## PbBiO2F (P21/m)
LDA results
remark: doubtful: it includes the strain energy of another functional's geometry
formation energy: -1.83 eV/atom

## LiNbO3 (P4mm)
vdW-DF3-opt1 results
atomic volume: 12.4 Å^3/atom
experiment: LiNbO3 (R3c): volume = 10.61 Å³/atom (293 K, diffraction)

## In2Al3GaAs4P2 (Cm), at 2 GPa
PET-OMat-S+D3(BJ) (machine-learned potential) results
lowest zone-centre optic mode frequency (negative when imaginary): 16.30 1/cm

## MoAs$_2$ (molybdenum diarsenide) (C2/m, No. 12)
LDA results
lowest zone-centre optic mode frequency (negative when imaginary): 142.1 1/cm

## IrCu$_2$ (C2/m, No. 12)
r²SCAN results
atomic volume: 12.5 Å^3/atom

## Hf$_2$ZrSeS$_5$ (Cm, No. 8)
vdW-DF2 results
electron effective mass: 0.59 m0

## Fe$_4$Ga$_3$Ge (P4/mmm, No. 123)
SevenNet-l3i5 (machine-learned potential) results
polycrystalline shear modulus in the Voigt-Reuss-Hill approximation: 58.41 GPa
modulus of elasticity (Hill average): 152.7 GPa
second-order elastic constant C$_{11}$: 182.8 GPa
second-order elastic constant C$_{12}$: 113.3 GPa
second-order elastic constant C$_{13}$: 114.0 GPa
second-order elastic constant C$_{33}$: 149.8 GPa

## Ga4AlP2Sb3 (R3m)
GGA-PBEsol results
atomic volume: 25.1 Å^3/atom

## RuCuAl$_6$ (Fm$\bar{3}$m, No. 225)
HSE03 results
remark: without LO-TO splitting
maximum zone-center phonon frequency (no LO-TO splitting): 376 1/cm

## Ca$_6$TiS$_8$ (Fm$\bar{3}$m, No. 225)
PET-OMat-S (machine-learned potential) results
v$_L$ (polycrystal): 6.209 km s⁻¹
transverse wave speed c$_T$ in a polycrystalline solid: 3.675 km s⁻¹
elastic-constant Debye temperature T$_D$: 420.3 K

## Y$_6$In$_3$PN$_2$ (C2/m, No. 12)
r²SCAN+SOC results
N(E) within ~0.4 eV of E$_F$: 0.421 states/eV per atom

## L12 Pt$_3$Sn
optPBE-vdW results
atomic volume: 17.0 Å^3/atom
experiment: volume = 16.00 Å³/atom (diffraction)